First-principles data

HSE predicts that the (100) surface of CdHgS2 (Pna21) (7.2 Å film) has an ionization energy of 6.30 eV.
PBEsol+DMFT predicts that RhMgSr₂O₆ (R-3) (remark: not the ground state) has a largest lasting moment of a d shell in the paramagnet of 1.562 μB and a largest instantaneous moment of a d shell of 2.087 μB.
OFR2 gives Co₂Ta (Fd-3m) a density of states within about 0.4 eV of the Fermi level of 1.353 states/eV per atom, a spin polarisation near the Fermi level of -14.39 % and a largest spin moment on one atom of 0.356 μB.
DD-RSH-CAM gives a Si atom occupying a Mg lattice site in ilmenite-type MgGeO₃ (R-3) (1 in 8) a calculated widest gap near the Fermi level of 4.291 eV and a calculated gap between filled and empty levels of 3.601 eV. As measured, undoped MgGeO3 (Pbca) has an optical gap of 5.68 eV (polycrystal, 295 K, diffuse reflectance).